Computed values

In the lab, Fe (Fm-3m) shows an ordered moment of 0.7 μB (γ (fcc), for Fe, approximate, metastable γ-Fe at low temperature). According to r²SCAN, γ-Fe (remark: not the ground state) has an electronic DOS in a window of about ±0.2 eV centered on the Fermi energy of 0.812 states/eV per atom, an avg. Fermi velocity v_F of 4.346 10⁵ m/s, a spin polarization near the Fermi level of -68.37 % and a largest local spin magnetic moment μ_spin of 2.853 Bohr magnetons. Experiment gives unstrained AsF5 (P63/mmc) a volume of 15.42 Å³/atom (diffraction). At the SevenNet-0+D3(BJ) (machine-learned potential) level, AsF5 in No. 87 (-1.6% biaxial strain in the (001) plane) shows a volume of 13.5 Å³ per atom. At the GGA-PBEsol level, a sheet of Zr3Se4S2 shows an ionization energy of 5.77 eV. At the GFN1-xTB (tight binding) level, In2PAs in No. 115 (+2.25% uniaxial strain along [001]) shows a volume of 27.4 Å³ per atom. Measurements on unstrained SiC (3C, F-43m) find a smallest direct gap of 6.0 eV (298 K). At the HSE06@PBE level, 8H-SiC in P63mc (+1.5% biaxial strain in the (10-10) plane) shows a calculated min. direct gap of 3.852 eV. According to PBE+D3, AgCuSnSe3 (silver copper tin selenide) in No. 8 (+1.5% uniaxial strain along [100], other dimensions held) has an electronic DOS in a window of about ±0.2 eV centered on the Fermi energy of 0.107 states/eV per atom, a strain energy E_s of 1.566 meV atom⁻¹ and a uniaxial stress (+ tensile, − compressive) of 1.274 GPa. Measurements on unstrained NiSi (Pnma) find a volume of 12.10 Å³/atom (diffraction). According to MACE-MPA-0 (machine-learned potential), MnP-type NiSi (-1% biaxial strain in the (010) plane) has a volume of 12.0 Å³ per atom. According to GGA-PBEsol, BC2As in No. 25 (-1% biaxial strain in the (100) plane) has a d_max from B to its first coordination shell of 1.668 Å and an ε_zz (z normal to the (100) plane) of 0.310 %. At the r²SCAN level, a sheet of ZrSSe shows a formation enthalpy of -1.68 eV per atom. As measured, unstrained ZnTe (P63mc) has a volume of 27.59 Å³/atom (diffraction). At the PET-OMat-S (machine-learned potential) level, wurtzite ZnTe in P63mc (+2.4% biaxial strain in the (0001) plane) shows a volume of 30.7 Å³ per atom. At the CHGNet 0.3.0+D3(BJ) (machine-learned potential) level, 4H-GaSe (+1.2% biaxial strain in the (0001) plane) shows a strain energy E_s of 1.886 meV atom⁻¹ and a mean in-plane normal stress in the tension-positive convention of 1.065 GPa. According to GLLB-SC, a sheet of WS2 has a calculated min. direct gap of 2.601 eV. At the GW (G0W0 from PBE) level, cubic KNbO3 shows a calculated electronic band gap of 2.26 eV. According to GGA-PBE, WMoN2 (tungsten molybdenum nitride) in No. 187 (-2% biaxial strain in the (0001) plane) has a softest optical mode frequency at q = 0 (negative if unstable) of 116.6 cm-1. At the GGA-PBEsol level, ZrSiC2 in P3m1 shows a formation enthalpy of -0.03 eV per atom. According to LDA, WTi3O8 (tungsten titanium oxide) in No. 12 (+1.5% biaxial strain in the (010) plane) has an electronic DOS in a window of about ±0.4 eV centered on the Fermi energy of 0.460 states/eV per atom and a largest local spin magnetic moment μ_spin of 0.000 Bohr magnetons. According to LDA (VWN), CuInTe2 (copper indium telluride) in No. 12 (+1% biaxial strain in the (100) plane, other dimensions held) has an electronic DOS in a window of about ±0.2 eV centered on the Fermi energy of 0.676 states/eV per atom and an avg. Fermi velocity v_F of 5.680 10⁵ m/s. According to LDA, LiScS2 (lithium scandium sulfide) in No. 187 has a compression modulus of 68 GPa. According to revPBE, HfZrTi2Si2Ge2 in Pm has an electronic DOS in a window of about ±0.4 eV centered on the Fermi energy of 0.378 states/eV per atom. According to MACE-MPA-0 (machine-learned potential), Ni4Ag3In3 in P2/m has a compression modulus of 87 GPa. According to SevenNet-l3i5 (machine-learned potential), In2PSb in P-4m2 has a compression modulus of 44 GPa. According to r²SCAN, cubic perovskite RbMgF3 in No. 221 has a volumetric mass density of 4.167 g/cm^3, an average distance from each atom to its closest neighbor of 2.193 Å, a unit-cell edge length a of 4.051 Å and an average of the 12 shortest interatomic distances from the Rb site of 2.864 Å. In experiments on unstrained LiF (Fm-3m), the volume is 8.17 Å³/atom (diffraction). At the GGA-PBEsol level, LiF (lithium fluoride) (+0.5% uniaxial strain along [001]) shows a volume of 8.0 Å³ per atom. At the GGA-PBEsol level, Ag4CuNiSn2 in Pm (-2.4% biaxial strain in the (010) plane) shows a unit-cell edge length a of 4.836 Å, a lattice parameter b of 4.669 Å, a lattice parameter c of 5.716 Å, a volumetric mass density of 10.18 g/cm^3, an average distance from each atom to its closest neighbor of 2.741 Å and a shortest Sn–X distance (X in the first shell) of 2.725 Å. At the rev-vdW-DF2 level, PtPdSe4 (platinum palladium selenide) in No. 14 (-1% biaxial strain in the (001) plane) shows a calculated electronic band gap of 0.00 eV. Measurements on Si (Fd-3m) at ambient pressure find a highest zone-centre phonon of 520 cm⁻¹ (Raman scattering). According to EDIP (force field), Si-III (at 4.5 GPa) (remark: without LO-TO splitting) has a top zone-centre optical mode of 547 cm-1. At the GGA-PBEsol level, WPt3Si4 in Pm shows an electronic DOS in a window of about ±0.2 eV centered on the Fermi energy of 0.424 states/eV per atom. At the PET-OMat-S (machine-learned potential) level, the V-W compound VW3 in No. 65 shows a formation enthalpy of -0.05 eV per atom. Experimentally, RuTe2 (Pa-3) has a highest zone-centre phonon of 247 cm⁻¹ (single crystal, 80 K, far-infrared reflectance peak). According to LDA, marcasite-type RuTe2 in No. 58 (remark: without LO-TO splitting) has a top zone-centre optical mode of 251 cm-1. According to rVV10, TaNbSe3Te in P3m1 has a volumetric mass density of 7.273 g/cm^3, an average distance from each atom to its closest neighbor of 2.670 Å, a unit-cell edge length a of 3.554 Å, a lattice parameter c of 13.32 Å and an average of the 6 shortest interatomic distances from the Nb site of 2.730 Å. According to GGA-PBE, Y3TaO7 (yttrium tantalum oxide) in No. 63 has a relative energy E_rel (reference: C2221 structure) of 4.32 meV atom⁻¹. At the PET-MAD-S 1.6 (machine-learned potential) level, Hg2AsF in No. 160 shows a volume of 25.0 Å³ per atom.